Task: estimate the r²SCAN+rVV10 result for ZnMgSi₂N₄(110) surface [No. 7].
Answer: surface energy 2.4 J/m2

Q: What does r2SCAN meta-GGA give for Cr₃Mg₂N₅ [No. 194]?
A: The formation energy is -0.8 eV/atom.

Task: estimate the r2SCAN meta-GGA result for Pt2AsTe3 [C2/m].
Answer: magnetic moment 0.0 μB/atom

Q: What does HSE06 hybrid DFT give for monoclinic MnCoLa₂O₆?
A: The calculated least direct gap is 3.30 eV, the density is 6.89 g/cm³ and the energy above competing phases is -32 meV/atom.

Task: estimate the r²SCAN+rVV10 result for TaMnN₂(112) surface [No. 63].
Answer: surface energy 2.3 J/m2

Task: estimate the G0W0 from r²SCAN, before the exciton result for In₇AgY₈O₂₄ [No. 2].
Answer: calculated band gap by G0W0, before the exciton 2.42 eV

Q: What does HSE06 hybrid DFT give for GaBeZnPN₄ [No. 7]?
A: The magnetic moment is 0.0 μB/atom.

Q: What does r2SCAN meta-GGA give for Sc18Co8Ga4GeSi [P4/mmm] (remark: the magnetic order is undecided)?
A: The largest atomic moment is 1.42 μB, the magnetisation is 0.00 T, the size of the spin polarisation at Fermi level is 0.00 % and the lead of parallel spins over the best other order is -2 meV per magnetic atom.

Q: What does an estimate of Ce³⁺'s light (PBEsol ΔSCF and a learned potential's force constants, scaled to measurement) give for CaSrLi₃PN₄ [No. 4]?
A: The estimated energy of Ce³⁺'s 5d-4f emission is 1.35 eV.

Task: estimate the r²SCAN+rVV10 result for Na4Pd2P4H [P4/mnc].
Answer: magnetic moment 0.0 μB/atom

Q: What does r²SCAN+rVV10 give for Nb₂S [No. 129]?
A: The density is 7.03 g/cm³, the energy above competing phases is 33 meV/atom, the cohesive energy is 6.33 eV/atom and the states at Fermi level is 0.68 per eV per atom.

Q: What does r2SCAN meta-GGA give for HgSiS₃ [No. 62]?
A: The bulk modulus is 17 GPa.

Task: estimate the HSE06 hybrid DFT result for Ba2GeTe4 [P21/m].
Answer: calculated band gap 1.1 eV

Task: estimate the r²SCAN+U result for Tl₂Ba₅Mn₅S₁₂O₄₈ [No. 3].
Answer: Young's modulus 59 GPa

Task: estimate the r²SCAN+rVV10 result for Bi₃KO₃SIF [No. 11].
Answer: formation energy -1.4 eV/atom

Q: What does RPBE give for Ba₈SiO₆(001) surface [No. 139] (slab: large)?
A: The adsorption energy of C by RPBE is 2.83 eV.